{"formula": "cadmium hafnium fluoride CdHfF6", "sg": "R-3", "case": "at a pressure of 6 GPa", "xc": "HSE", "calculated electronic band gap [eV]": 7.92}
{"formula": "uranium trisilicide", "sg": "Pm-3m", "case": "(001)-plane biaxial strain: +0.5%", "xc": "HSE", "cell volume per atom [Å³ per atom]": 15.9, "lab value": "unstrained USi3 (Pm-3m): volume = 16.36 Å³/atom (diffraction)"}
{"formula": "PrPtPdMg", "sg": "P63mc", "xc": "PET-OMat-S (machine-learned potential)", "ΔEf [eV per atom]": -0.88}
{"formula": "Bi2Au3La3AsH3", "sg": "R3", "xc": "GGA-PBEsol", "remark": "without LO-TO splitting", "ω_max(Γ) [cm^-1]": 1359}
{"formula": "Sb9Se4S2", "sg": "P-1", "xc": "PET-OMAD-S (machine-learned potential)", "frequency of the lowest Γ-point optical mode (negative values denote imaginary frequencies) [cm^-1]": 49.57}
{"formula": "Ti5W3CN3", "sg": "Imm2", "xc": "SevenNet-l3i5 (machine-learned potential)", "frequency of the lowest Γ-point optical mode (negative values denote imaginary frequencies) [cm^-1]": -85.91}
{"formula": "cubic cesium lead bromide", "sg": "Pm-3m", "xc": "LDA", "electron effective mass [mₑ]": 0.19}
{"formula": "strontium nickel bromide SrNiBr6", "sg": "R-3", "xc": "HSE", "ΔEf [eV per atom]": -0.98}
{"formula": "TmMn2Ge2", "sg": "I4/mmm", "case": "+3% biaxial strain in the (110) plane, other dimensions held", "xc": "HSE", "magnetic moment per atom [μB per atom]": 1.94}
{"formula": "iridium cobalt lead oxide IrCoPbO6", "sg": "P-31m", "xc": "r²SCAN", "ΔEf [eV per atom]": -0.96}
{"formula": "Er3PbB", "sg": "Pm-3m", "xc": "PET-OMat-S (machine-learned potential)", "ΔEf [eV per atom]": -0.42}
{"formula": "calcium ruthenium copper silicide CaRuCuSi2", "sg": "I-4m2", "case": "(001)-plane biaxial strain: -1%", "xc": "OFR2", "density of states within about 0.2 eV of the Fermi energy [states/eV per atom]": 0.541, "mean in-plane normal stress in the tension-positive convention [GPa]": -1.583}